First-principles data

Measurements on InSe (phase not stated) find a formation enthalpy of -28 kcal/mol, or -0.607 eV/atom (298 K). r²SCAN+rVV10 gives indium monoselenide (P-3m1) an E_form of -0.6 eV per atom.
r²SCAN+U+rVV10 gives W2Mo3O15 (P21) (no spin) an E_form of -2.0 eV per atom.
r²SCAN+U gives MnFeTi2O6 (P1) an E_form of -2.7 eV per atom.
r2SCAN predicts that Zr13Hg6N8 (zirconium mercury nitride) (P-3m1) has an E_form of -1.3 eV per atom.
r²SCAN+rVV10 gives KNaS4 (potassium sodium sulfide) (I-42d) an E_form of -0.8 eV per atom.
When SrHfO3 (Pnma) is measured, the formation enthalpy is -1784 kJ/mol (298 K, Kubaschewski's thermochemical tables). r2SCAN gives SrHfO3 (Pnma) an E_form of -3.7 eV per atom.
r2SCAN predicts that TlScZr2Se6 (thallium scandium zirconium selenide) (P-31m) has an E_form of -1.5 eV per atom.
r²SCAN+rVV10 predicts that Li2VCl6 (R-3) has an E_form of -1.8 eV per atom.